Calculated properties

CoCu8IrNi2 [I4/mmm] by optPBE-vdW → net moment 0.19 μB per atom
antiperovskite CEr3In [Pm-3m] by HISS (remark: not the ground state) → net moment 1.81 μB per atom
CsLiMnTe2 [I-4m2], -1.6% biaxial strain in the (001) plane by DFT (PBEsol) (remark: not the ground state) → net moment 1.00 μB per atom
Y2TiNbGe2 [P-4m2] by HSE06 hybrid DFT → net moment 0.10 μB per atom
CuFeN [P4/nmm] by r2SCAN meta-GGA → net moment 1.20 μB per atom
Sc5Co4Ni [P4/mmm] by rMS-RPBEl → net moment 0.14 μB per atom
NiRhCo8 [P4/m] by HSE06 hybrid DFT (remark: doubtful: the cells may be in different spin or electronic states, so their differences needn't come from the stated change) → net moment 1.79 μB per atom
iron(III) tantalate (FeTaO4) [F222] by rev-vdW-DF2 → net moment 0.00 μB per atom
CoNiPt2 [P-1] by HSE06 hybrid DFT → net moment 0.86 μB per atom
Ba2CuNiO4 [C2/m] by optB88-vdW → net moment 0.12 μB per atom
Cu2EuSn2 [C2/m], using the CaCu2Sn2 cell parameters by r²SCAN+SOC → net moment 1.37 μB per atom
Mn6SSe4Te [Cm] by HSE06 hybrid DFT → net moment 2.50 μB per atom
NiPtSi [F-43m], using the PtPdSi cell parameters by DFT (PBEsol) (remark: doubtful) → net moment 0.00 μB per atom
L21 Fe2MnSi by HSE06 hybrid DFT → net moment 2.22 μB per atom [experiment: saturation moment per atom = 0.525 μB (magnetization)]
BaO6OsRu [P312] by PBEsol+SOC → net moment 0.00 μB per atom
BeCuF4 [P21/c] by AM05+SOC → net moment 0.17 μB per atom
CrFeIr2 [I-4m2] by vdW-DF-cx+SOC → net moment 0.40 μB per atom
Nb2ReS8Zr [P3m1], +1.6% biaxial strain in (0001), no Poisson relaxation by DFT-LDA → net moment 0.00 μB per atom
C2N2NbV3 [Pmm2] by DFT (PBEsol) → net moment 0.02 μB per atom
AgBi2O6Ru [R3] by WC → net moment 0.07 μB per atom
InMn [P6/mmm], uniaxial strain ∥ [11-20]: +2% by optB86b-vdW → net moment 1.57 μB per atom
La6MnN2Zn [I4/mmm], (110) biaxial strain, ε = -1.2% by HSE06 hybrid DFT → net moment 0.21 μB per atom
CuF4Mg [P21/c] by r²SCAN+SOC → net moment 0.17 μB per atom
AgNi2Sb [Fm-3m], using the Ni2CuSb cell parameters by r2SCAN meta-GGA → net moment 0.00 μB per atom